## Pb3SnS4 (space group C2/c, monoclinic), -1.5% strain applied along the [001] axis
PET-OMat-S (machine-learned potential) results
volume: 26 Å³ per atom

## Mn2NiZnC (space group P4/mmm, tetragonal), parallel spin alignment
WC results
net magnetic moment: 0.8 μB per atom

## Fe2Pt7 (space group P-31m, trigonal)
EAM (force field) results
shear modulus (Hill average): 71.58 GPa
Young's modulus (Hill average): 197.2 GPa
elastic constant C11: 386.7 GPa
elastic constant C12: 227.1 GPa
elastic constant C13: 199.3 GPa
elastic constant C33: 385.1 GPa

## Ru3Co2Rh3 (space group Pmm2, orthorhombic), at 7.5 gigapascals
DFT (PBEsol) results
lattice constant a: 2.637 Å
lattice constant b: 4.149 Å
lattice constant c: 9.059 Å
density: 12.22 g/cm³
mean distance to the nearest neighbour: 2.558 Å
shortest distance from Ru to its first shell of neighbours: 2.536 Å

## Pb2RuTaO6 (space group P4/mmm, tetragonal)
PBEsol+DMFT results
largest lasting moment of a d shell in the paramagnet: 0.539 μB
largest instantaneous moment of a d shell: 1.347 μB
mass enhancement of the quasiparticles: 1.798

## AgHg5Cu (space group Imm2, orthorhombic), using the AgAu5Cu cell parameters
HSE06 hybrid DFT results
density of states within about 0.2 eV of the Fermi level: 0.237 states/eV per atom

## Bi2Ge3O9 (space group P63/m, hexagonal)
M06-SX results
calculated band gap: 4.9 eV

## Au6NiBi (space group P4/mmm, tetragonal)
HSE03 results
bulk modulus: 121 GPa

## Nb2Ir2GaBi (space group I-42d, tetragonal)
HSE06 hybrid DFT results
bulk modulus: 185 GPa

## Ba3SiS4O (space group R3m, rhombohedral), at 1 gigapascals
PBEsol+SOC results
volume: 26 Å³ per atom

## Mn5Co6Ga (space group Cmmm)
vdW-DF-cx results
density of states within about 0.4 eV of the Fermi level: 0.757 states/eV per atom
spin polarisation near the Fermi level: 71.67 %
largest spin moment on one atom: 2.751 μB

## N (space group Cmcm, orthorhombic)
r2SCAN+D3(BJ) results
mean electron effective mass: 2.00 electron masses

## In2PbCl2Br2 (space group C2/m, monoclinic), +2.4% (001) biaxial strain
DD-r2SCANH results
calculated smallest direct gap: 3.007 eV

## BaNiO2 (space group Cmcm, orthorhombic), +2.4% (100) biaxial strain
HSE06 hybrid DFT results
volume: 16 Å³ per atom
experiment: unstrained BaNiO2 (Cmcm): volume = 15.66 Å³/atom (diffraction)

## Ag2ScSbSe4 (space group Cmme)
PET-MAD-S 1.6 (machine-learned potential) results
remark: without LO-TO splitting
highest zone-center phonon frequency: 224 cm⁻¹

## C11H17NO3 (space group P1, triclinic), -0.75% strain applied along the [001] axis
rVV10 results
remark: doubtful
mean electron effective mass: 5.03 electron masses

## CdZn7O8 (space group P3m1, trigonal), +2% (11-20) biaxial strain
r2SCAN meta-GGA results
calculated band gap: 0.5 eV

## AlSbSSe3 (space group P1)
PBEsol+D3(BJ) results
remark: doubtful: it includes the strain energy of another functional's geometry
formation energy: -0.3 eV per atom

## ZrGeO4 (space group I41/a, tetragonal), [100], [001] shear strain component = +6.75%
HSE06 hybrid DFT results
remark: doubtful
mean electron effective mass: 0.98 electron masses

## W2Si3C5 (space group Imm2), -1.5% uniaxial strain along [010]
mBEEF results
calculated band gap: 0.0 eV

## VRuFeIn (space group F-43m, cubic), using the TaRuFeIn cell parameters
LAK results
remark: doubtful: the cells may be in different spin or electronic states, so their differences needn't come from the stated change
density of states within about 0.2 eV of the Fermi level: 0.912 states/eV per atom

## C4H4I2HgN2 (space group C2/c, monoclinic)
HSE06+D3(BJ) results
calculated smallest direct gap: 2.474 eV

## CrIrPd6 (space group P4/mmm)
r2SCAN-L results
remark: doubtful
net magnetic moment: 0.2 μB per atom

## Sc2Ta2BC2 (space group P1, triclinic), using the Sc2Mo2BC2 cell parameters
DFT (PBEsol) results
density of states within about 0.4 eV of the Fermi level: 0.471 states/eV per atom